Simulation summary

## CuPt-ordered GaAlAs2 (R3m), Si substituting for Ga, 1 in 7
PET-OMAD-S (machine-learned potential) results
energy of substitution: 0.68 eV

## GaAgAuCo (P4mm)
DFT (PBEsol) results
K0: 146 GPa

## Ba₂GeSe₂S₂ (P2₁/m)
r2SCAN meta-GGA results
formation enthalpy: -1.64 eV/atom

## alpha-WO₃ (P4/nmm), W-site Nb, dopant: Nb, 25%
PBEsol0 results
remark: doubtful
total spin moment ms of the cell: 0.999 Bohr magnetons

## GaAuLi₂ (F4̄3m)
r2SCAN meta-GGA results
a-axis length: 6.163 Å
lab value: a = 6.188 Å

## Ga₂InSb₃ (P3m1)
HSE06 hybrid DFT results
calculated occupied-unoccupied gap: 0.137 eV

## TiSrO₃ (Amm2), neutral Sr monovacancy, pure-element reservoirs, 30-atom supercell
MACE-MPA-0+D3(BJ) (machine-learned potential) results
defect formation energy: 8.84 eV

## AlIn₂As₂Sb (Imm2), (100) surface, film thickness 4.4 Å
DFT (PBE) results
valence band maximum below the vacuum level: 5.10 eV

## BiNaSe₂ (Fd3̄m)
PBE+rVV10L results
remark: doubtful: it includes the strain energy of another functional's geometry
formation enthalpy: -0.74 eV/atom

## wurtzite AlAs (P6₃mc), (112̄0) surface, film thickness 8.1 Å
DFT (PBE) results
valence band maximum below the vacuum level: 5.50 eV
lab value: AlAs (F-43m): ionisation energy 6 eV

## Hf2CN (P4/mmm)
r2SCAN meta-GGA results
electronic density of states near the Fermi level (within about 0.4 eV): 0.211 states/eV per atom

## ordered In₀.₅Ga₀.₅BN₂ (I4̄), neutral In-on-B antisite (site 2 of 2), pure-element reservoirs, 32-atom supercell
DFT (PBE) results
remark: doubtful: it includes the strain energy of another functional's geometry
defect formation energy: 6.24 eV

## Hf₂CSn MAX phase, Sn-site In, 1 of 8 replaced
r2SCAN meta-GGA results
a-axis length: 3.328 Å
c lattice constant: 14.43 Å
doped-site bond distance d_avg, averaged over the 12 nearest neighbours: 3.203 Å
relative variation of the volume per atom: 0.120 %

## ordered PdTe₀.₅Se₁.₅ (P2₁), 2D form, number of layers: 2
r2SCAN meta-GGA results
remark: doubtful
CBM depth below vacuum: 4.24 eV

## CoSc₃C₄ (Immm), (100) surface, film thickness 6.8 Å
DFT-LDA results
average nearest-neighbour interatomic distance: 1.800 Å
distance between the top and bottom atomic planes of the slab: 5.253 Å
smallest interatomic separation: 1.345 Å

## MgSiO₃ (Ibam)
r²SCAN+D3(BJ)-ATM results
atomic volume: 13.9 Å3/atom
lab value: MgSiO3 (Pbca): volume 10.42 Å³/atom (diffraction)

## PtCuAl4 (I422), (100) surface, 9.2 Å film
MS2 results
remark: doubtful: it includes the strain energy of another functional's geometry
specific surface energy: 1.56 J/m2

## A15 Nb3Si (Pm-3n)
DFT (PBEsol) results
isotropic shear modulus μ (Hill approximation): 89.67 GPa
Young's modulus (Voigt–Reuss–Hill average): 233.4 GPa
elastic tensor component C11: 348.3 GPa
elastic tensor component C12: 119.9 GPa
elastic tensor component C44: 76.24 GPa
Poisson's ratio (Voigt–Reuss–Hill average): 0.301

## wurtzite AlN (P63mc), (10-10) surface, 16.1 Å film
PBE+D3(BJ) results
CBM depth below vacuum: 2.78 eV
lab value: AlN (wurtzite, P63mc): electron affinity 1.9 eV (298 K)

## In2GaP3 (Imm2), (100) surface, 4.0 Å film
DFT (PBE) results
calculated minimum direct band gap: 1.931 eV

## PtK₂C₂, film, in (112̄0) orientation,, ≈10-Å-thick layer with the outermost K substituted by Na, indices in the ordered crystal's lattice basis
TPSS results
valence band maximum below the vacuum level: 3.08 eV

## GaS (R-3m), sheet, 1 layer
HSE06@PBE results
valence band maximum below the vacuum level: 6.70 eV
lab value: GaS (P63/mmc): ionisation energy 6.5 eV (ultraviolet photoemission in ultrahigh vacuum)

## In₂ScYN₄ (Cm)
SevenNet-0 (machine-learned potential) results
atomic volume: 13.1 Å3/atom

## Al₂Ti₈C₃N₃ (P3m1)
PET-OMAD-S (machine-learned potential) results
atomic volume: 11.4 Å3/atom

## HfTiN2 (P-6m2), neutral N vacancy, 36-atom cell
DFT-LDA results
electronic density of states near the Fermi level (within about 0.4 eV): 0.311 states/eV per atom

## Ni₃Co₂Fe (P4mm)
DFT (PBEsol) results
magnetic moment per atom: 1.27 μ_B/atom

## pyrite FeS₂, (001) surface, film thickness 8.0 Å
DFT (PBEsol) results
remark: doubtful
average nearest-neighbour interatomic distance: 2.150 Å
distance between the top and bottom atomic planes of the slab: 6.519 Å
smallest interatomic separation: 2.111 Å

## CdCsBr₃ (P6₃/mmc), (101̄0) surface, film thickness 13.7 Å
TPSS results
CBM depth below vacuum: 2.58 eV

## Mg₂CaSb₂ (P3̄m1)
HSE06@PBE results
calculated band gap Eg: 1.44 eV

## GaAlB4N6 (Cm), Sn substituting for Al, 1 in 6
r2SCAN meta-GGA results
total spin moment ms of the cell: 1 Bohr magnetons
largest local magnetic moment (spin contribution): 0.193 Bohr magnetons

## ordered Ga₀.₅Al₀.₅Sb₀.₅As₀.₅ (R3m), neutral Al-on-Ga antisite, 28 atoms per supercell
HSE06@PBE results
calculated largest gap near EF: 1.005 eV
calculated occupied-unoccupied gap: 1.005 eV

## MoSSe (P3m1), neutral S monovacancy (site 4 of 4), 36 atoms per supercell
HSE06@PBE results
calculated largest gap near EF: 0.488 eV
calculated occupied-unoccupied gap: 0.488 eV
lab value: MoSSe (P3m1): optical gap 1.68 eV (film, 1 layer, photoluminescence)